At the SCAN level, InNi2Si2 (I4/mmm) shows a density of states within about 0.2 eV of the Fermi level of 0.449 states/eV per atom.

At the optPBE-vdW level, TaSe2 (R-3m) (+3% isotropic strain within the (0001) plane) shows a lowest optical phonon at the zone centre (negative if imaginary) of 130.3 cm⁻¹.

According to DFT-PBEsol, SrPdO3 (C2/m) (-1% isotropic strain within the (010) plane) has a lowest optical phonon at the zone centre (negative if imaginary) of 78.82 cm⁻¹, a mean electronic relative permittivity of 5.895 and a long-wavelength refractive index (mean over directions) of 2.428.

In the lab, Sn3O4 (monoclinic, P21/c) shows a highest zone-centre phonon of 700 cm⁻¹ (film, 295 K, Raman). According to rVV10, Sn3O4 (P21/c) (+1.2% isotropic strain within the (100) plane) (remark: without LO-TO splitting) has a highest zone-center phonon of 637 cm⁻¹.

At the DFT-r2SCAN level, K2H2SSe (Pm) shows a mean distance from the K site to its 10 nearest neighbours of 3.266 Å.

According to DFT-r2SCAN, Na2TiF6 (P-62m) (constrained to the Na2ZrF6 lattice) (remark: without LO-TO splitting) has a highest zone-center phonon of 498 cm⁻¹.

According to MACE-MPA-0 (machine-learned potential), Au7Sn (Fm-3m) has a longitudinal speed of sound in a polycrystal of 2.813 km/s, a transverse speed of sound in a polycrystal of 0.782 km/s and an elastic Debye temperature of 99.95 K.

According to PET-OMAD-S (machine-learned potential), MgZrRu4 (F-43m) has a lowest optical phonon at the zone centre (negative if imaginary) of -66.27 cm⁻¹.